Computed values

r²SCAN predicts that orthorhombic NaCaLaZn3O6 [P212121] has a net magnetic moment of 0.00 μB/atom.

r2SCAN+U gives Ni3GeO5 [C2/m] a density of 6.04 g/cm³.

HSE06 gives orthorhombic MgNb2O6 [Pbcn] a theoretical band gap of 5.30 eV. As measured, it has an optical gap of 4.2 eV (single crystal, 15 K, optical absorption edge).

r²SCAN gives Y3N2 [Pnma] a bulk modulus of 109 GPa.

r2SCAN+rVV10 predicts that PF3 [Cm] (no spin) has a density of 2.30 g/cm³ and a cohesive energy of 4.04 eV/atom.

a learned potential, on a structure that the potential relaxed and DFT didn't gives tetragonal NiGeBr [P4/nmm] a volume by a learned potential, on a structure that it relaxed and DFT didn't of 21.97 Å³ per atom, a formation energy by a learned potential, on a structure that it relaxed and DFT didn't of -0.235 eV per atom and an energy above rivals by a learned potential, on a structure that it relaxed and DFT didn't of 266 meV per atom.

HSE06 with spin-orbit coupling where it matters, at 300 K gives tetragonal CsInTe2 [I-4m2] (carriers: both) a density-of-states mass of the electrons in HSE06 of 0.18 mₑ and a density-of-states mass of the holes in HSE06 of 0.95 mₑ.

derived from HSE06, and from the Bethe-Salpeter equation (on r2SCAN's bands, from G0W0's gap), with any spin-orbit correction predicts that Tl3TmF6 [P21/c] has a photon energy of the first bright exciton, with its try's spin-orbit shift of 5.74 eV.

DD-RSH-CAM with spin-orbit coupling gives monoclinic LiGe2Br5 [Cm] a theoretical band gap of 3.49 eV.

r²SCAN predicts that the (10-11) surface of rhombohedral Ti3Mo4C7 [R-3m] has a surface energy of 3.04 J/m2.

r2SCAN+U gives rhombohedral MgTi(BO3)2 [R-3] (temperature: 300) a lattice thermal conductivity along c at 300 K by the Boltzmann equation in r2SCAN+U of 10.22 W/(m K).

r2SCAN+rVV10 gives rhombohedral MnZnAl2Sb2Te2 [R3m] a largest atomic moment of 4.31 μB, a magnetisation of 0.00 T and a lead of parallel spins over the best other order of -62 meV per magnetic atom.

HSE06 predicts that monoclinic ordered Sn0.5Ge0.5Se0.125S0.875 [P21] has a theoretical band gap of 1.09 eV.

r²SCAN gives cubic Zr3Nb3C [Fd-3m] (spin-orbit: if heavy) a logarithmic mean energy of the phonons that couple in r2SCAN, with any correction for spin-orbit coupling of 16.4 meV, a London penetration depth without defects in r2SCAN, with any correction for spin-orbit coupling of 124 nm, a coherence length without defects of 5 nm, a spread of the superconducting gap over the Fermi surface in r2SCAN, with any correction for spin-orbit coupling of 26 % and a product of λ and the phonons' mean square energy in r2SCAN, with any correction for spin-orbit coupling of 585 meV².

G₀W₀@r2SCAN (with r2SCAN's spin-orbit coupling added) gives orthorhombic TlAuS [Pmma] a theoretical least direct gap by G0W0 with spin-orbit coupling of 0.82 eV and a theoretical excess of the least direct gap over the band gap by G0W0 with spin-orbit coupling of 0.18 eV.

r²SCAN gives monoclinic KInSb3P [P21/m] a shear modulus of 17 GPa and a Young's modulus of 41 GPa.